InGaN2 (P3m1), (0001) plane strained biaxially by +2.4%
functional: PBEsol
elastic constant C33: 265.6 GPa
elastic constant C44: 63.14 GPa
energy relative to the unstrained structure: 12.87 meV/atom
half-trace of the in-plane stress tensor (compression negative): 6.630 GPa
Poisson's ratio (Hill): 0.280
longitudinal wave velocity of the polycrystalline aggregate: 5.955 km/s

wurtzite MgTe
functional: PBEsol
elastic constant C33: 56.23 GPa
elastic constant C44: 9.85 GPa
Poisson's ratio (Hill): 0.362
longitudinal wave velocity of the polycrystalline aggregate: 3.687 km/s
polycrystalline shear wave velocity: 1.717 km/s
θ_D from the mean sound velocity: 178.7 K

RhCuAl2 (P3m1)
functional: PBEsol
elastic constant C33: 266.4 GPa
elastic constant C44: 39.85 GPa
direction-averaged Drude plasma frequency: 6.312 eV
Drude plasma frequency for light polarized in the basal plane: 6.275 eV
Drude plasma energy ħω_p along the c axis: 6.387 eV
orientationally averaged ρλ figure of merit: 8.619 10⁻¹⁶ Ω m²

Zr3CN2 (I4/mmm)
functional: r2SCAN
elastic constant C33: 508.1 GPa
elastic constant C44: 159.9 GPa
direction-averaged Drude plasma frequency: 6.503 eV
Drude plasma frequency for light polarized in the basal plane: 7.170 eV
Drude plasma energy ħω_p along the c axis: 4.905 eV
orientationally averaged ρλ figure of merit: 10.51 10⁻¹⁶ Ω m²

Ga2PSb (P3m1)
functional: PBEsol
elastic constant C33: 145.3 GPa
elastic constant C44: 29.93 GPa
Poisson's ratio (Hill): 0.258
Vickers hardness H_V from an empirical formula: 5.516 GPa
longitudinal wave velocity of the polycrystalline aggregate: 4.720 km/s
polycrystalline shear wave velocity: 2.697 km/s

SrGaSiH (P3m1), (0001) plane strained biaxially by +2.4%
functional: PBEsol
elastic constant C33: 58.76 GPa
elastic constant C44: 42.98 GPa
energy relative to the unstrained structure: 10.41 meV/atom
half-trace of the in-plane stress tensor (compression negative): 3.785 GPa
Poisson's ratio (Hill): 0.154
longitudinal wave velocity of the polycrystalline aggregate: 4.968 km/s

AlH3 (R-3c), at 4.5 GPa
functional: LDA
elastic constant C33: 156.6 GPa
elastic constant C44: 71.02 GPa
Poisson's ratio (Hill): 0.141
longitudinal wave velocity of the polycrystalline aggregate: 9.010 km/s
polycrystalline shear wave velocity: 5.822 km/s
θ_D from the mean sound velocity: 989.0 K

ZrMoNb2N4 (P-6m2)
functional: PBEsol
elastic constant C33: 615.6 GPa
elastic constant C44: 138.5 GPa
Poisson's ratio (Hill): 0.278
longitudinal wave velocity of the polycrystalline aggregate: 8.073 km/s
polycrystalline shear wave velocity: 4.477 km/s
θ_D from the mean sound velocity: 676.5 K

Ga3AlP4 (P-4m2)
functional: PBEsol
elastic constant C33: 132.7 GPa
elastic constant C44: 64.98 GPa
Poisson's ratio (Hill): 0.250
Vickers hardness H_V from an empirical formula: 7.729 GPa
longitudinal wave velocity of the polycrystalline aggregate: 6.442 km/s
polycrystalline shear wave velocity: 3.718 km/s

TiNb2Ru3 (P4/mmm)
functional: PBEsol
elastic constant C33: 324.9 GPa
elastic constant C44: 81.47 GPa
Poisson's ratio (Hill): 0.360
longitudinal wave velocity of the polycrystalline aggregate: 5.952 km/s
polycrystalline shear wave velocity: 2.786 km/s
θ_D from the mean sound velocity: 378.8 K

AlB2-type HfB2 (P6/mmm)
functional: r2SCAN
elastic constant C33: 460.1 GPa
elastic constant C44: 270.1 GPa
Poisson's ratio (Hill): 0.129
longitudinal wave velocity of the polycrystalline aggregate: 7.282 km/s
polycrystalline shear wave velocity: 4.752 km/s
θ_D from the mean sound velocity: 722.7 K
measured: Poisson's ratio = 0.12 (298 K), Debye temperature = 550 K

delafossite LaCuO2 (R-3m)
functional: PBEsol
elastic constant C33: 205.5 GPa
elastic constant C44: 10.66 GPa
Poisson's ratio (Hill): 0.387
longitudinal wave velocity of the polycrystalline aggregate: 5.146 km/s
polycrystalline shear wave velocity: 2.211 km/s
θ_D from the mean sound velocity: 285.5 K

GaBPSb (P3m1), (0001) plane strained biaxially by +4.5%
functional: PBEsol
elastic constant C33: 204.9 GPa
elastic constant C44: 45.15 GPa
energy relative to the unstrained structure: 48.65 meV/atom
Poisson's ratio (Hill): 0.150
longitudinal wave velocity of the polycrystalline aggregate: 5.447 km/s
polycrystalline shear wave velocity: 3.494 km/s

KBiS2 (R-3m)
functional: PBEsol
elastic constant C33: 64.50 GPa
elastic constant C44: 26.67 GPa
Poisson's ratio (Hill): 0.254
longitudinal wave velocity of the polycrystalline aggregate: 3.910 km/s
polycrystalline shear wave velocity: 2.244 km/s
θ_D from the mean sound velocity: 248.7 K

WTaGe2Si2 (P4mm)
functional: PBEsol
elastic constant C33: 423.4 GPa
elastic constant C44: 189.8 GPa
direction-averaged Drude plasma frequency: 3.883 eV
Drude plasma frequency for light polarized in the basal plane: 4.474 eV
orientationally averaged ρλ figure of merit: 21.52 10⁻¹⁶ Ω m²
product of resistivity and electron mean free path in the ab plane: 16.33 10⁻¹⁶ Ω m²

BP (P-6m2)
functional: rev-vdW-DF2
elastic constant C33: 26.30 GPa
elastic constant C44: 6.08 GPa
Poisson's ratio (Hill): 0.228
measured: BP (F-43m): Poisson's ratio = 0.15 (polycrystal, derived from nanoindentation modulus and X-ray bulk modulus)

GaAl2N3 (I-4m2)
functional: PBEsol
elastic constant C33: 277.1 GPa
elastic constant C44: 168.6 GPa
Poisson's ratio (Hill): 0.258
Vickers hardness H_V from an empirical formula: 17.26 GPa
longitudinal wave velocity of the polycrystalline aggregate: 9.067 km/s
polycrystalline shear wave velocity: 5.182 km/s

CaAlSiH (P3m1), (0001) plane strained biaxially by -1%
functional: PBEsol
elastic constant C33: 59.50 GPa
elastic constant C44: 42.43 GPa
energy relative to the unstrained structure: 1.947 meV/atom
half-trace of the in-plane stress tensor (compression negative): -1.878 GPa
Poisson's ratio (Hill): 0.216
longitudinal wave velocity of the polycrystalline aggregate: 6.961 km/s

W3Re2 (R-3m)
functional: PBEsol
elastic constant C33: 591.2 GPa
elastic constant C44: 150.9 GPa
direction-averaged Drude plasma frequency: 7.938 eV
Drude plasma frequency for light polarized in the basal plane: 8.134 eV
Drude plasma energy ħω_p along the c axis: 7.532 eV
orientationally averaged ρλ figure of merit: 6.025 10⁻¹⁶ Ω m²

K2O6BrCl (R3m)
functional: PBEsol
elastic constant C33: 18.49 GPa
elastic constant C44: 13.35 GPa
maximum zone-centre vibrational frequency of the computational cell: 889.8 cm-1
mixing energy relative to KO3Br and KO3Cl in the R3m structure: 7.712 meV/atom
Poisson's ratio (Hill): 0.230
longitudinal wave velocity of the polycrystalline aggregate: 3.435 km/s

Zn2STe (P3m1), (0001) plane strained biaxially by +2%
functional: PBEsol
elastic constant C33: 110.5 GPa
elastic constant C44: 22.36 GPa
energy relative to the unstrained structure: 5.699 meV/atom
half-trace of the in-plane stress tensor (compression negative): 2.245 GPa
Poisson's ratio (Hill): 0.292
longitudinal wave velocity of the polycrystalline aggregate: 4.183 km/s

InAlO3 (R3m)
functional: PBE
elastic constant C33: 303.9 GPa
elastic constant C44: 101.7 GPa
Poisson's ratio (Hill): 0.296
longitudinal wave velocity of the polycrystalline aggregate: 7.289 km/s
polycrystalline shear wave velocity: 3.921 km/s
θ_D from the mean sound velocity: 581.9 K

HfAl2 (P6/mmm)
functional: r2SCAN
elastic constant C33: 211.1 GPa
elastic constant C44: 91.84 GPa
Poisson's ratio (Hill): 0.251
longitudinal wave velocity of the polycrystalline aggregate: 5.388 km/s
polycrystalline shear wave velocity: 3.107 km/s
θ_D from the mean sound velocity: 396.0 K

Hf2ZrC2N (P3m1)
functional: PBEsol
elastic constant C33: 490.8 GPa
elastic constant C44: 205.8 GPa
direction-averaged Drude plasma frequency: 5.367 eV
Drude plasma frequency for light polarized in the basal plane: 5.762 eV
Drude plasma energy ħω_p along the c axis: 4.473 eV
orientationally averaged ρλ figure of merit: 15.31 10⁻¹⁶ Ω m²